Simulation summary

Calculations on AsBiSr2Zn [P2_1/m, no. 11] with r2SCAN yield an a of 7.735 Å, a unit cell dimension b of 4.545 Å and a c lattice constant of 9.551 Å. Calculations on P substituting for O (next to 1 Ag and 3 Ga) in Ag2InGaO4 [P-3m1] (1 in 16) with r2SCAN yield an a of 3.172 Å, a c lattice constant of 12.80 Å, an average distance from the impurity site to the 4 nearest atoms of 2.317 Å and a relative change in volume per atom of 4.135 %. Calculations on a Sb(Mo) center in Mo3S4 [R-3, no. 148] (1 in 12) with r2SCAN yield an a of 9.405 Å, a c lattice constant of 10.91 Å, an average distance from the impurity site to the 10 nearest atoms of 2.876 Å and a relative change in volume per atom of 3.500 %. Calculations on AgGaTe3Zn [Cm, no. 8] with r2SCAN yield an a of 14.55 Å, a unit cell dimension b of 4.356 Å, a c lattice constant of 6.300 Å and a conventional unit cell angle β of 115.6 deg. With HSE06, we obtain for a Te(Se) center (next to 4 Mg) in Mg4PbSe5 [Imm2, no. 44] (10% Te) an a of 4.303 Å, a unit cell dimension b of 22.20 Å, a c lattice constant of 6.149 Å, an average distance from the impurity site to the 4 nearest atoms of 2.770 Å and a relative change in volume per atom of 2.631 %. Calculations on AgCuAl [P21/m] with r2SCAN yield an a of 4.688 Å, a unit cell dimension b of 4.401 Å, a c lattice constant of 4.812 Å, a ρ_calc of 7.589 g/cm3, an avg. NN distance r_NN of 2.633 Å and a conventional unit cell angle β of 119.0 deg. Calculations on HfIrCuAl [F-43m] with r2SCAN yield an a of 6.252 Å. Calculations on MnFePd3Ni3 [P4mm] with PBEsol yield an a of 3.723 Å and a c lattice constant of 7.216 Å. With PBEsol, we obtain for a thin film exposing the (001) face of Pd5V4 (about 7 Å thick) an a of 8.197 Å, an avg. NN distance r_NN of 2.509 Å and a distance between the outermost atomic planes of 5.658 Å. With r2SCAN, we obtain for a Mg(Ag) center (next to 12 Ag) in Ag7Ni [Fm-3m, no. 225] (1 in 28) an a of 8.066 Å, an average distance from the impurity site to the 12 nearest atoms of 2.847 Å and a relative change in volume per atom of 0.076 %. Calculations on C3HfNb4 [P6_3/mmc, no. 194] with r2SCAN yield an a of 3.152 Å and a c lattice constant of 25.54 Å. With r2SCAN, we obtain for Ag5Sn [C2/m, no. 12] an a of 5.118 Å, a unit cell dimension b of 8.870 Å, a c lattice constant of 5.115 Å, a ρ_calc of 9.977 g/cm3, an avg. NN distance r_NN of 2.943 Å and a conventional unit cell angle β of 109.4 deg. With PBEsol, we obtain for a Sc(La) center in Ga8La2Ni [Cmmm, no. 65] (1 in 6) an a of 6.059 Å, a unit cell dimension b of 6.057 Å, a c lattice constant of 11.26 Å, an average distance from the impurity site to the 13 nearest atoms of 2.973 Å and a relative change in volume per atom of -2.604 %. Experiment gives Cl3RhTe6 (R-3c) a = 14.248 Å (single crystal, 293 K, single-crystal X-ray diffraction). Calculations on Cl3RhTe6 [R-3c, no. 167] with r²SCAN+D3(BJ) yield an a of 14.40 Å and a c lattice constant of 9.704 Å. Calculations on a Zn(Ir) center in A15 IrTi3 (1 in 8) with r2SCAN yield an a of 5.003 Å, an average distance from the impurity site to the 12 nearest atoms of 2.838 Å and a relative change in volume per atom of 0.432 %. Calculations on a Mo(Ti) center in Ni9Ti2Zr [C2/m, no. 12] (1 in 6) with r2SCAN yield an a of 8.860 Å, a unit cell dimension b of 5.114 Å, a c lattice constant of 6.960 Å, an average distance from the impurity site to the 12 nearest atoms of 2.554 Å and a relative change in volume per atom of 0.211 %. When AgNCO (Cmcm) is measured, a = 3.88, b = 10.752, c = 5.804 Å (crystal structure redetermination, on the paper's own axes). With r²SCAN+D3(BJ), we obtain for AgNCO [Cmcm] an a of 3.693 Å, a unit cell dimension b of 10.93 Å and a c lattice constant of 5.825 Å. With r2SCAN, we obtain for a Ni(Ir) center in In7Ir3 [Im-3m, no. 229] (1 in 12) (remark: doubtful: the k-mesh, or the interpolation on it, may be too coarse) an a of 9.432 Å, an average distance from the impurity site to the 9 nearest atoms of 2.734 Å and a relative change in volume per atom of -1.052 %. With PBEsol, we obtain for Ir substituting for Ru in Ba3SrRu2O9 [P-3m1] (1 in 6) (remark: doubtful) an a of 5.812 Å, a c lattice constant of 7.391 Å, an average distance from the impurity site to the 6 nearest atoms of 1.948 Å and a relative change in volume per atom of 2.105 %. Calculations on a Rb(Ba) center in Ba2MnO4 [I4/mmm, no. 139] (1 in 10) with r2SCAN (remark: not the ground state) yield an a of 3.925 Å, a c lattice constant of 13.27 Å, an average distance from the impurity site to the 9 nearest atoms of 2.842 Å and a relative change in volume per atom of -0.165 %. With r2SCAN, we obtain for a Ca(Ba) center (site 2 of 2) in Ba3BiO9Sc2 [P-3m1, no. 164] (1 in 6) an a of 5.881 Å, a c lattice constant of 7.241 Å and a relative change in volume per atom of -1.756 %. Calculations on a Se(Cl) center in Cl6Cs2IrNa [P-3m1, no. 164] (1 in 18) with HSE06 yield an a of 7.405 Å, a c lattice constant of 6.732 Å, a mean distance between the dopant and the closest atom of 2.375 Å and a relative change in volume per atom of 1.030 %. Calculations on a Na(Sr) center in SrY2O4 (strontium yttrium oxide) [Cmcm, no. 63] (1 in 4) with r2SCAN yield an a of 3.363 Å, a unit cell dimension b of 11.19 Å, a c lattice constant of 11.01 Å, an average distance from the impurity site to the 6 nearest atoms of 2.642 Å and a relative change in volume per atom of -0.493 %. With r2SCAN, we obtain for a Cd(Tl) center in Li3Tl [Fm-3m, no. 225] (1 in 8) an a of 6.641 Å, an average distance from the impurity site to the 8 nearest atoms of 2.905 Å and a relative change in volume per atom of 0.047 %. With r²SCAN+D3(BJ), we obtain for Hf3S6Se4Zr2 [P3m1, no. 156] an a of 3.693 Å and a c lattice constant of 30.00 Å. With r2SCAN, we obtain for a Co(Ni) center in NiSb3Zr5 [P6_3/mcm, no. 193] (16.7% Co) an a of 8.616 Å, a c lattice constant of 5.782 Å, an average distance from the impurity site to the 8 nearest atoms of 2.664 Å and a relative change in volume per atom of -0.011 %. Calculations on CdI4Pb [C2/m, no. 12] with HSE06+D3 yield an a of 16.12 Å, a unit cell dimension b of 4.422 Å, a c lattice constant of 7.795 Å, a ρ_calc of 5.603 g/cm3, an avg. NN distance r_NN of 3.052 Å and a conventional unit cell angle β of 118.1 deg. With r²SCAN+D3(BJ), we obtain for S7SeV2W2 [Cm, no. 8] an a of 25.20 Å, a unit cell dimension b of 3.187 Å and a c lattice constant of 5.516 Å. Calculations on an As(Te) center in a sheet of ordered HfS1.5Te0.5 (1 in 6) with r2SCAN yield an a of 3.676 Å, a unit cell dimension b of 6.465 Å, a distance between the outermost atomic planes of 3.374 Å, an average distance from the impurity site to the 3 nearest atoms of 2.650 Å and a change in the in-plane area per atom of -1.252 %. With r2SCAN, we obtain for FeGa2Ir4Zn [P4/mmm, no. 123] an a of 4.260 Å and a c lattice constant of 6.006 Å. Calculations on a Cl(O) center in Cs3IrO4 [I4/mmm, no. 139] (1 in 16) with r2SCAN yield an a of 6.952 Å, a c lattice constant of 7.947 Å, a mean distance between the dopant and the closest atom of 2.528 Å and a relative change in volume per atom of 4.791 %. With r2SCAN, we obtain for Ca2IrZn6 [P-3m1, no. 164] an a of 5.538 Å, a c lattice constant of 6.026 Å, a ρ_calc of 6.897 g/cm3, an avg. NN distance r_NN of 2.692 Å and a shortest nearest-neighbor distance of 2.596 Å.